DFT results

With LDA, we obtain for a (11-20) slab of Ga3NPSb (P3m1) (3.7 Å thick layer) an ionization energy of 5.42 eV. With r2SCAN+D3(BJ), we obtain for Sn(Te) in CdI2-type hafnium(IV) telluride (1 out of 18) a lattice constant a of 3.939 Å, a lattice constant c of 6.686 Å, a mean distance from the doped site to its 3 nearest neighbours of 2.975 Å and a change in volume per atom of -2.281 %. Calculations on TiAg2 (P6/mmm) with EAM (force field) yield a lowest optical phonon at the zone centre (negative if imaginary) of -31.31 cm⁻¹. With rVV10+SOC, we obtain for the (001) surface of Au6Ag2Zn3 (C2/m) (10.3 Å film) a calculated band gap of 0.00 eV. Calculations on the (010) surface of Rh5Sn (C2/m) (5.8 Å film) with PBEsol yield a work function of 5.01 eV. With PBEsol, we obtain for RbYIn2I6 (R3) (remark: doubtful) a mean electron mass of 1.77 m_e. Calculations on ordered BaHf0.5Ti0.5S3 (P4mm) with M08-SO yield a calculated band gap of 3.16 eV. With PBEsol+DMFT, we obtain for a neutral O interstitial in Cu2Cr3SbSe8 (R-3m) (28-atom cell) a largest lasting moment of a d shell in the paramagnet of 3.190 μB and a largest instantaneous moment of a d shell of 3.423 μB. With HSE06, we obtain for Rh(Ag) in β-silver aluminium oxide (1 out of 8) (remark: doubtful) a calculated widest gap near the Fermi level of 1.007 eV. As measured, undoped AgAlO2 (Pna21) has a band gap of 2.83 eV. Calculations on neutral Vac(O) (next to 3 Sn and 1 Zn) in Sn2ZnO3 (Pmmn) (24 atoms/cell) with HSE06 yield a calculated widest gap near the Fermi level of 0.707 eV and a calculated gap between filled and empty levels of 0.707 eV. Calculations on Ta substituting for Zr in Hf3Zr2Ge3 (P63/mcm) (1 in 8) with PBEsol yield a density of states within about 0.4 eV of the Fermi level of 0.504 states/eV per atom. Calculations on a (0 1 0) slab of K2BeO2 (P21/c) (11.5 Å thick layer) with PBEsol yield an electron affinity of 1.33 eV. With SCAN+rVV10, we obtain for CsRbK2PdPtTe4 (P1) (remark: doubtful: it includes the strain energy of another functional's geometry) an energy of mixing from CsRbK2Pt2Te4 and CsRbK2Pd2Te4 in the C2 structure of 2.101 meV/atom. Calculations on WCo3Al2 (P4/mmm) with HSE06 (remark: doubtful: it includes the strain energy of another functional's geometry) yield an energy of formation of -0.14 eV/atom. With HSE06, we obtain for a (0001) slab of Ta2Mo5 (R-3m) (12.8 Å thick layer) a work function of 3.88 eV. With HSE06, we obtain for a (11-20) slab of Ga4NP2Sb (P3m1) (3.8 Å thick layer) an electron affinity of 3.32 eV. With mBEEF, we obtain for S substituting for O (1-fold site) in BaTiV2O8 (P-3m1) (1 in 24) (remark: doubtful: it includes the strain energy of another functional's geometry) a substitution energy of 2.46 eV. With PBEsol, we obtain for Ca(Sn) in α-PbO2-type tin(IV) oxide (Pbcn) (1 out of 8) a substitution energy of 1.64 eV. Calculations on a (1 0 0) slab of Ag3CuIn (Pnma) (10.5 Å thick layer) with r2SCAN+D3(BJ)-ATM yield a calculated band gap of 0.00 eV. With HISS, we obtain for neutral Al(Zn) in WZnAl2 (I-4m2) (36 atoms/cell) a density of states within about 0.4 eV of the Fermi level of 0.076 states/eV per atom. Calculations on a (0 0 1) slab of CaRhSn2 (Cmcm) (7.5 Å thick layer) with HSE06 (remark: doubtful) yield a work function of 3.93 eV. With HSE06, we obtain for La8CuSn2 (P-1) a density of states within about 0.4 eV of the Fermi level of 0.815 states/eV per atom. With HSE06, we obtain for MgInVCl6 (P312) a net moment of 0.22 μB/atom. With optB86b-vdW, we obtain for Zn(In) (site 1 of 2) in In2Al4N5As (P3m1) (1 out of 6) (remark: doubtful: it includes the strain energy of another functional's geometry) a substitution energy of -1.03 eV. With r2SCAN, we obtain for N substituting for O in UOTe (P4/nmm) (1 in 8) (remark: doubtful: the cells may be in different spin or electronic states, so their differences needn't come from the stated change) a density of states within about 0.4 eV of the Fermi level of 0.568 states/eV per atom and a spin polarisation near the Fermi level of 86.05 %. With r2SCAN, we obtain for a (1 1 0) slab of CsCl-type CaHg (15.8 Å thick layer) a surface energy of 0.64 J/m2. With PBEsol, we obtain for a (1 1 0) slab of MgPtAgGa (F-43m) (6.7 Å thick layer) a calculated band gap of 0.00 eV. With BEEF-vdW, we obtain for a (0 1 0) slab of Nb5Al (Cmmm) (6.8 Å thick layer) a density of states within about 0.2 eV of the Fermi level of 1.566 states/eV per atom. Calculations on TaNb4Se2S2 (C2/m) with r2SCAN yield a volume of 18.0 Å³/atom. Calculations on Ir6Zn3AlGa2 (Cmmm) with optB88-vdW yield a density of states within about 0.4 eV of the Fermi level of 0.271 states/eV per atom. Calculations on a (0 1 0) slab of IrRhAl4 (C2/m) (3.6 Å thick layer) with vdW-DF3-opt2 (remark: doubtful) yield a density of states within about 0.2 eV of the Fermi level of 0.375 states/eV per atom. Calculations on Ta3W2 (I4/mmm) with r2SCAN+SOC yield a density of states within about 0.4 eV of the Fermi level of 0.903 states/eV per atom.